Computed values

Crystal, Space group, Case, Method, Theoretical VBM–CBM gap [eV], expt.
B2 TaMo, -, +5.4% shear strain between [001] and [110], GGA-PBEsol, 0.00, -
InGa3S4, P3m1, -, HSE, 2.11, -
HfTi5C3N3, Cm, "+3.6% biaxial strain in the (100) plane, other dimensions held", vdW-DF-cx, 0.00, -
hcp Cd, P63/mmc, +2.25% uniaxial strain along [11-20], GGA-PBEsol, 0.00, "unstrained Cd (P63/mmc): band gap = 0 eV (a metal, no gap)"
FeZnO2, P-6m2, on the lattice of MnZnO2, GGA-PBEsol, 0.00, -
Cd3F2Br4, I4/mmm, +2.4% biaxial strain in the (001) plane, HSE06@PBE, 2.84, -
Sn2Ge3Si3, R3m, -, LDA, 0.00, -
WMo3, P2/m, -, LDA, 0.00, -